DFT results

formula; symmetry; case; experiment; theory; remark; result
Hg4CdSSe4(010) surface; #44; thickness t = 8.6 Å; -; HSE06; -; theoretical VBM–CBM gap 1.4 eV
CuF3; P6322; Zn substituting for Cu, 1 in 6; -; r2SCAN; -; "theoretical largest eigenvalue gap in the neighborhood of the Fermi level 1.049 eV; theoretical energy gap between occupied and unoccupied states 0.000 eV"
In3Zr2Sc; #65; -; -; r2SCAN; -; average volume per atom 22 Å³ per atom
NiAs-type TiS; -; Fe replacing Ti (FeTi), on 1 of 18 sublattice sites; -; HSE06; -; largest on-site spin moment 3.104 Bohr magnetons
CdRb2Cl2Br2; #139; -; -; PBEsol; -; effective mass of electrons 0.44 m_0
Pb3O4; #55; Li replacing Pb (LiPb) (site 1 of 2), on 1 of 12 sublattice sites; undoped Pb3O4 (red lead, P42/mbc): band gap = 2.25 eV; LAK; -; "theoretical largest eigenvalue gap in the neighborhood of the Fermi level 0.868 eV; theoretical energy gap between occupied and unoccupied states 0.000 eV"
Hf6ScN8; #225; neutral B interstitial (B_i), 60-atom supercell; -; r2SCAN; doubtful; near-Fermi-level density of states (DOS, window half-width ≈ 0.4 eV) 0.172 states/eV per atom
MgCu2SiS4; Pmn21; Pt substituting for Cu, 25% Pt; undoped MgCu2SiS4 (Pmn21): band gap = 3.2 eV (powder, UV/Vis/NIR diffuse reflectance); PBEsol; -; "theoretical largest eigenvalue gap in the neighborhood of the Fermi level 1.520 eV; theoretical energy gap between occupied and unoccupied states 0.000 eV"
ilmenite-type NbLiO3; #148; Sb replacing Nb (SbNb), on 1 of 8 sublattice sites; undoped NbLiO3 (R3c): optical gap = 3.8 eV (single crystal, onset of fundamental absorption, approximate); SG4; -; "theoretical largest eigenvalue gap in the neighborhood of the Fermi level 3.545 eV; theoretical energy gap between occupied and unoccupied states 3.545 eV"
Al7AgCa2; #115; Li replacing Ag (LiAg), on 1 of 4 sublattice sites; -; HSE06; -; near-Fermi-level density of states (DOS, window half-width ≈ 0.4 eV) 0.209 states/eV per atom
Pd3Ni2CoFe4Mn2; #25; -; -; HSE06; -; "near-Fermi-level density of states (DOS, window half-width ≈ 0.4 eV) 0.297 states/eV per atom; spin polarization ratio near the Fermi energy -35.34 %; largest on-site spin moment 4.080 Bohr magnetons"
TiHfGe2O8; #6; S replacing O (SO) (site 7 of 8), on 1 of 32 sublattice sites; -; HSE06; doubtful: the cells may differ in a second way, such as a distortion that only some of them made, so their differences needn't come from the stated change; "cell length a 4.701 Å; lattice constant b 2.922 Å; c-axis lattice parameter 9.435 Å; average nearest-neighbor distance at the 3-coordinate dopant site 2.406 Å; per-atom volume change ΔV/V0 3.634 %"
Ag6La5Sr; -; (010) surface slab, film thickness ~8 Å, {110}-oriented with respect to the parent cubic axes, Cu in place of the outermost Ag; -; PBEsol; -; theoretical VBM–CBM gap 0.0 eV
ReAgKBr5Cl; #1; -; -; r2SCANh; doubtful: it includes the strain energy of another functional's geometry; ΔH_mix relative to KAgReCl6 (P312) and KAgReBr6 (P312) -1.237 meV per atom
MoWS2Te2; #6; neutral S-on-Te antisite defect (STe) (site 4 of 4), pure-element reservoirs, 24-atom supercell; -; r2SCAN+rVV10; -; defect formation energy -1.5 eV
hP6-WB2; -; C replacing B (CB), on 1 of 16 sublattice sites; -; r2SCAN; -; "cell length a 2.916 Å; c-axis lattice parameter 7.713 Å; average nearest-neighbor distance at the 3-coordinate dopant site 1.752 Å; per-atom volume change ΔV/V0 -0.918 %"